Calculations on Mn₄OSe₃ (space group P4̄m2, tetragonal) with r2SCAN+rVV10 yield a largest atomic moment of 4.20 μB, a magnetisation of 0.00 T and a lead of parallel spins over the best other order of -211.7 meV per magnetic atom. Calculations on RuNaO₃ (space group Pnna, orthorhombic) with r2SCAN meta-GGA yield a largest atomic moment of 0.50 μB and a magnetisation of 0.20 T. With r2SCAN meta-GGA, we obtain for Au₄Sc₃C (space group Immm, orthorhombic) a largest atomic moment of 0.24 μB, a magnetisation of 0.08 T, a size of the spin polarisation at Fermi level of 1 % and a lead of parallel spins over the best other order of 68 meV per magnetic atom. With r2SCAN+U, we obtain for RhCoSr₂O₆ (space group P1̄, triclinic) a largest atomic moment of 2.88 μB, a magnetisation of 0.03 T and a size of the spin polarisation at Fermi level of 20 %. With r2SCAN meta-GGA, we obtain for FeKRb₂F₆ (space group Fm3̄m, cubic) a largest atomic moment of 4.03 μB, a magnetisation of 0.00 T and a lead of parallel spins over the best other order of 0.0 meV per magnetic atom. Calculations on TlMoBr2Cl4 (space group C2) with r2SCAN+U+rVV10 yield a largest atomic moment of 2.11 μB, a magnetisation of 0.00 T and a lead of parallel spins over the best other order of -19 meV per magnetic atom. Calculations on Fe₂CuNaS₄ (space group P2₁, monoclinic) with r2SCAN meta-GGA yield a largest atomic moment of 3.39 μB, a magnetisation of 0.00 T and a lead of parallel spins over the best other order of -487 meV per magnetic atom. Calculations on MnCo₃F₁₂ (space group P1̄, triclinic) with r2SCAN+U yield a largest atomic moment of 3.23 μB, a magnetisation of 0.00 T and a lead of parallel spins over the best other order of -112 meV per magnetic atom. Calculations on MnFe3Ge2O8 (space group R3m) with r2SCAN meta-GGA yield a largest atomic moment of 4.14 μB, a magnetisation of 0.00 T and a lead of parallel spins over the best other order of -15.6 meV per magnetic atom. Calculations on Pd₂CoCl₆ (space group C2/m, monoclinic) with r2SCAN+U yield a largest atomic moment of 2.68 μB, a magnetisation of 0.00 T and a lead of parallel spins over the best other order of -3 meV per magnetic atom. With r2SCAN meta-GGA, we obtain for CuLaO₃ (space group Im3̄, cubic) a largest atomic moment of 0.69 μB, a magnetisation of 0.00 T and a lead of parallel spins over the best other order of -62 meV per magnetic atom. Calculations on LuMnNi4 (space group F-43m) with r2SCAN meta-GGA yield a largest atomic moment of 4.08 μB, a magnetisation of 0.80 T, a size of the spin polarisation at Fermi level of 72 % and a lead of parallel spins over the best other order of 30 meV per magnetic atom. Calculations on AlNi₄Mn₂Si (space group R3̄m, rhombohedral) with r2SCAN meta-GGA yield a largest atomic moment of 3.59 μB, a magnetisation of 1.12 T, a size of the spin polarisation at Fermi level of 37 % and a lead of parallel spins over the best other order of 87 meV per magnetic atom. With r2SCAN+U, we obtain for quadruple perovskite Cr₄Mn₃BiO₁₂ (remark: the magnetic order is undecided) a largest atomic moment of 3.43 μB, a magnetisation of 1.38 T and a lead of parallel spins over the best other order of 0.0 meV per magnetic atom. Calculations on MnCrBr4 (space group P21212) with r2SCAN+U+rVV10 yield a largest atomic moment of 4.51 μB, a magnetisation of 0.00 T and a lead of parallel spins over the best other order of -14 meV per magnetic atom. Calculations on TaSe₂ (space group P3̄m1, trigonal) with r2SCAN+D4 yield a largest atomic moment of 0.41 μB, a magnetisation of 0.13 T, a size of the spin polarisation at Fermi level of 35 % and a lead of parallel spins over the best other order of 1 meV per magnetic atom. With HSE06 hybrid DFT, we obtain for Ru₂NiSr₃O₉ (space group P3̄c1, trigonal) a largest atomic moment of 1.74 μB and a magnetisation of 0.00 T. With GGA-PBE, we obtain for WFe₂Cs₂O₇ (space group C2, monoclinic) a largest atomic moment of 3.16 μB, a magnetisation of 0.00 T and a lead of parallel spins over the best other order of -655 meV per magnetic atom. With r2SCAN+U+rVV10, we obtain for MnAgCl₃ (space group R3̄, rhombohedral) a largest atomic moment of 4.48 μB, a magnetisation of 0.00 T and a lead of parallel spins over the best other order of -30 meV per magnetic atom. With r2SCAN meta-GGA, we obtain for Mn₂P (space group Cmcm, orthorhombic) a largest atomic moment of 3.31 μB, a magnetisation of 0.00 T, a size of the spin polarisation at Fermi level of 0.0 % and a lead of parallel spins over the best other order of -179.2 meV per magnetic atom. In experiments on Mn2P (hexagonal, P-62m), the ordered moment is 0.02 μB (for Mn, 4.2 K, Mn I site). Calculations on ZnFeMn₂N (space group P4/mmm, tetragonal) with r2SCAN meta-GGA yield a largest atomic moment of 3.10 μB and a size of the spin polarisation at Fermi level of 34 %. With r2SCAN+U, we obtain for CrO₅As (space group Cc, monoclinic) a largest atomic moment of 0.82 μB, a magnetisation of 0.00 T and a lead of parallel spins over the best other order of -1 meV per magnetic atom. With r2SCAN meta-GGA, we obtain for Mg2MnF6 (space group P42/mnm) (remark: the magnetic order is undecided) a largest atomic moment of 4.22 μB, a magnetisation of 0.56 T and a lead of parallel spins over the best other order of 0.0 meV per magnetic atom. With r2SCAN meta-GGA, we obtain for Mn₄KAsS₃ (space group I4mm, tetragonal) a largest atomic moment of 3.95 μB, a magnetisation of 0.00 T and a lead of parallel spins over the best other order of -384 meV per magnetic atom. With r2SCAN+rVV10, we obtain for Mn₆MgCa₂P₆ (space group R3̄, rhombohedral) a largest atomic moment of 3.83 μB, a magnetisation of 0.00 T and a lead of parallel spins over the best other order of -430 meV per magnetic atom. Calculations on TiLiCl₃ (space group Fddd, orthorhombic) with r2SCAN+U+rVV10 yield a largest atomic moment of 1.55 μB, a magnetisation of 0.00 T and a lead of parallel spins over the best other order of -25 meV per magnetic atom. Calculations on K5Cu4O7(O2) (space group P1) with r2SCAN meta-GGA (remark: the magnetic order is undecided) yield a largest atomic moment of 0.42 μB, a magnetisation of 0.04 T, a size of the spin polarisation at Fermi level of 98 % and a lead of parallel spins over the best other order of 0.0 meV per magnetic atom. With PBE+U, we obtain for VP₂O₇ (space group P2₁/c, monoclinic) (remark: the magnetic order is undecided) a largest atomic moment of 0.82 μB, a magnetisation of 0.11 T and a lead of parallel spins over the best other order of 0.0 meV per magnetic atom. Calculations on Tl3CrCl5 (space group Cmcm) with r2SCAN+U+rVV10 yield a largest atomic moment of 3.49 μB, a magnetisation of 0.00 T and a lead of parallel spins over the best other order of -8 meV per magnetic atom. With r2SCAN meta-GGA, we obtain for NiCoNaAs₂ (space group I4̄m2, tetragonal) a largest atomic moment of 1.38 μB, a magnetisation of 0.00 T, a size of the spin polarisation at Fermi level of 0.0 % and a lead of parallel spins over the best other order of -3 meV per magnetic atom. With GGA-PBE, we obtain for Al₂CoLi (space group P4/mmm, tetragonal) a largest atomic moment of 0.59 μB, a magnetisation of 0.00 T, a size of the spin polarisation at Fermi level of 0.0 % and a lead of parallel spins over the best other order of -2.1 meV per magnetic atom. Calculations on Fe₃LaSr₂O₉ (space group P3̄m1, trigonal) with r2SCAN meta-GGA yield a largest atomic moment of 3.53 μB, a magnetisation of 0.00 T and a lead of parallel spins over the best other order of -38 meV per magnetic atom. Experimentally, Fe3LaSr2O9 (P-3c1) has an ordered moment of 2.53 μB (for Fe, 5 K, neutron powder diffraction).